- NbP (I41md), -0.8% biaxial strain in the (001) plane: GGA-PBE (remark: without LO-TO splitting) highest zone-center phonon 384 cm-1 [experiment: unstrained NbP (non-centrosymmetric body-centred tetragonal (NbAs type), I41md): highest zone-centre phonon 389.2 cm⁻¹ (single crystal, 300 K, polarized micro-Raman)]
- ordered Ta0.5Nb0.5Sb (C2): GGA-PBE density 10.03 g/cm³, mean distance to the nearest neighbour 2.802 Å, lattice constant a 5.283 Å, lattice constant b 12.27 Å, lattice constant c 8.347 Å, β of the conventional cell 108.3 °
- Bi6PbTe10 (R-3m): LDA formation energy -0.2 eV/atom [experiment: formation enthalpy -333 kJ/mol (298 K)]
- InGaO3 (R32): WC (remark: doubtful: it includes the strain energy of another functional's geometry) formation energy -1.7 eV/atom
- AlSc2N3 (R3), on the lattice of Ga2AlN3: GGA-PBEsol mean distance to the nearest neighbour 1.880 Å, mean distance from the Sc site to its 4 nearest neighbours 1.982 Å
- AlGaZnO4 (Imma): PBE+D3(BJ) (remark: doubtful) hole mass (harmonic mean over directions) 1.633 m_e
- TiSnS4 (P3m1): MACE-MPA-0+D3(BJ) (machine-learned potential) volume 21 Å³/atom
- GaTlSSe, nanosheet: PBE+D4 mean in-plane Young's modulus of the sheet 53.68 N/m
- HfVO4 (P-4m2), at 20 GPa: GGA-PBE (remark: doubtful) mean distance to the nearest neighbour 1.973 Å
- ordered In0.5Ga0.5Se (R3m): PBE+D3(BJ) volume 27 Å³/atom
- InLa3 (P63/mmc), -2.4% biaxial strain in the (10-10) plane: vdW-DF volume 34 Å³/atom [experiment: unstrained InLa3 (Pm-3m): volume 32.88 Å³/atom (diffraction)]
- WMoS2Se2, sheet, +2.25% biaxial strain in its plane: LDA (VWN) hole mass (harmonic mean over directions) 3.156 m_e
- MnS2, nanosheet: revPBE (remark: not the ground state) density of states within about 0.2 eV of the Fermi level 0.383 states/eV per atom, spin polarisation near the Fermi level -28.21 %, largest spin moment on one atom 2.455 μB
- SiMoN2F4 (Amm2), on the lattice of GeMoN2F4: PW91 calculated smallest direct gap 2.298 eV
- Pb4CGe3 (Amm2): LDA bulk modulus 54 GPa
- SnGe3Se4 (Pm), -2.4% uniaxial strain along [010]: rev-vdW-DF2 volume 24 Å³/atom